Simulation summary

Compound & Symmetry & System & Method & Remark & Result & experimental value \\
\hline
Mg1 Pb1 S1 Se1 & No. 6 & at 4 GPa & LDA (VWN) & - & theoretical energy band gap 0.00 eV & - \\
Sr2HfRuO6 & P4/mcc & - & DFT-PBE & - & formation energy from the elements -2.59 eV per atom & - \\
LiCuMnF4 & Imma & - & DFT (r2SCAN) & - & net magnetic moment μ 0.71 μB/atom & - \\
N1 Zr1 & No. 194 & on the lattice of NbN & DFT-PBEsol & - & DOS within ~0.2 eV of E$_{F}$ 0.293 states/eV per atom; average electron speed at the Fermi level 5.371 10⁵ m/s; G$_{H}$ 208.7 GPa; modulus of elasticity (Hill average) 536.8 GPa; C$_{11}$ 705.0 GPa; C$_{12}$ 260.3 GPa & unstrained N1 Zr1 (Fm-3m): Young's modulus 392 GPa (polycrystal, sound velocity); unstrained N1 Zr1 (NaCl type, Fm-3m): shear modulus 159 GPa \\
Ge1 O2 Sn1 & No. 99 & - & DFT-PBE & - & average electron effective mass 0.28 m_0 & - \\
half-Heusler LiInGe & - & - & DFT-PBEsol & doubtful & DOS within ~0.2 eV of E$_{F}$ 0.037 states/eV per atom & - \\
CdI2-type MgI$_{2}$ & - & - & PBE+D3(BJ) & - & average volume per atom 33.5 Å³ per atom & volume 34.18 Å³/atom (150 K, diffraction) \\
Ge1 O8 Si3 & No. 5 & -1.2% uniaxial strain along [010] & HSE06@PBE & - & theoretical minimum vertical band gap 6.749 eV & - \\